Task: estimate the DFT-PBEsol result for trigonal LiRaFeF6 in P312, No. 149.
Answer: isotropic shear modulus μ (Hill approximation) 19.60 GPa, VRH Young's modulus 51.72 GPa, C11 73.73 GPa, C12 33.97 GPa, C13 34.27 GPa and C33 77.04 GPa

Task: estimate the HISS result for Sc4PtCu2Al in R-3m.
Answer: theoretical bandgap energy 0.00 eV

Task: estimate the DFT-HSE06 result for monoclinic Sr6AsP2At3 in C2/m, No. 12.
Answer: orientationally averaged effective hole mass (harmonic average) 0.642 m₀ and energy relative to the composition-weighted average of Sr2PAt and Sr2AsAt in their R-3m forms 0.479 meV per atom

Q: What does DFT-r2SCAN give for KH8N3 in C2221?
A: The a-axis length is 6.852 Å, the unit-cell edge length b is 9.832 Å and the c lattice constant is 6.592 Å.
In experiments on it, a = 6.839, b = 9.953, c = 6.59 Å (on the paper's own axes).

Q: What does SOGGA11 give for a neutral vacant Sc site (VSc) (site 1 of 2) in tetragonal Sc3NbPd12 in P4/mmm, No. 123 (32-atom supercell)?
A: The density of states within about 0.4 eV of the Fermi energy is 0.630 states/eV per atom.

Q: What does rVV10 give for a neutral vacant S site (VS) in tetragonal UAsS in I4/mmm, No. 139 (30-atom supercell) (remark: doubtful)?
A: The net magnetic moment of the simulation cell (spin only) is 22.14 Bohr magnetons.

Task: estimate the r2SCAN+SOC result for the neutral Mo self-interstitial (Mo_i) in tetragonal Hf5MoSi4 in P4/m, No. 83 (30-atom supercell, referenced to the pure elements) (remark: doubtful: it includes the strain energy of another functional's geometry).
Answer: defect formation enthalpy ΔHf 4.54 eV

Q: What does DFT-HSE06 give for Si-site Ge (GeSi) in orthorhombic HfTa2WSi2 in Fmm2, No. 42 (1-in-12 replacement)?
A: The substitutional energy is 0.77 eV.

Q: What does DFT-HSE06 give for the (11-20) surface of LuBiO3 in R3c (8.8 Å film)?
A: The specific surface energy is 1.01 J/m^2.

Task: estimate the DFT-PBEsol result for monoclinic Na10LiCuAs4 in P2/m, No. 10.
Answer: energy relative to the composition-weighted average of Na5CuAs2 and Na5LiAs2 in their R-3m forms 1.710 meV per atom

Q: What does RS-DDH give for a neutral vacant O site (VO) (next to 2 Mn and 1 Pd) in monoclinic MnPdO4 in C2/m, No. 12 (36-atom supercell) (remark: not the ground state)?
A: The theoretical widest gap in the density of states around EF is 1.310 eV, the theoretical highest occupied to lowest unoccupied eigenvalue gap is 1.310 eV, the net magnetic moment of the simulation cell (spin only) is 18 Bohr magnetons and the largest local spin magnetic moment μ_spin is 2.881 Bohr magnetons.

Task: estimate the DFT-r2SCAN result for a slab model of the (111) surface of Mg3Ga (about 12 Å thick, with indium in place of the outermost gallium) (remark: doubtful).
Answer: density of states within about 0.2 eV of the Fermi energy 0.332 states/eV per atom

Q: What does DFT-PBEsol give for monoclinic GdS2 in P21/c, No. 14?
A: The a-axis length is 7.864 Å, the unit-cell edge length b is 3.879 Å, the c lattice constant is 7.765 Å, the ρ is 6.208 g cm⁻³, the avg. NN distance rNN is 2.557 Å and the conventional-cell β is 90.01 degrees.
When it is measured, a = 7.926 Å (diffraction, on the paper's own axes). When GdS2 (phase not stated) is measured, the density is 5.98 g/cm³ (x-ray).

Task: estimate the r2SCAN+rVV10 result for monoclinic MoCrAs2P2 in Cm, No. 8.
Answer: density of states within about 0.4 eV of the Fermi energy 0.343 states/eV per atom and energy relative to the composition-weighted average of MoCrAs4 and MoCrP4 in their Cm forms 15.60 meV per atom

Q: What does DFT-PBEsol give for the neutral Ba self-interstitial (Ba_i) in cubic BaPtGa in P213, No. 198 (24-atom supercell)?
A: The density of states within about 0.4 eV of the Fermi energy is 0.517 states/eV per atom.

Task: estimate the DFT-HSE06 result for the (11-20) surface of Rb2K2CdP2 in R-3m (5.8 Å film).
Answer: specific surface energy 0.20 J/m^2